DFT results

Calculations on a (1 0 0)-oriented perovskite barium zirconium trisulfide surface (Pnma) (10.8 Å film) with DFT-PBE yield a surface energy γ of 0.50 J/m².

Calculations on double perovskite Ba<sub>2</sub>CaMoO<sub>6</sub> with DFT-r2SCAN yield an average volume per atom of 14.8 Å³ per atom. In experiments on it, the volume is 14.71 Å³/atom (diffraction).

With DFT (LDA), we obtain for Bi-site Pb (PbBi) in kyawthuite (bismuth antimonate) (25% Pb) a total spin magnetic moment of the cell of 0.975 Bohr magnetons and a maximum site-projected spin moment of 0.186 Bohr magnetons.

Calculations on a (1 1 0)-oriented half-Heusler ScNiSb surface (10.7 Å film) with BLYP yield a WF of 3.58 eV.

With DFT-PBE, we obtain for a (1 1 0)-oriented TiRu<sub>2</sub>Cu surface (P4/mmm) (8.7 Å film) a WF of 4.14 eV.

With DFT-PBE, we obtain for the (010) surface of TiVO4 (Pmn21) (7.4 Å film) a surface energy γ of 0.42 J/m².

With MACE-MPA-0 (machine-learned potential), we obtain for a (11-20)-oriented WMoN surface (R3m) (7.2 Å film) a surface energy γ of 2.26 J/m².

With DFT-PBEsol, we obtain for the (001) surface of rock-salt PbS (Fm-3m) (5.9 Å film) an ionization potential of 4.40 eV. In the lab, PbS (Fm-3m) shows an ionisation energy of 5 eV (photoemission threshold).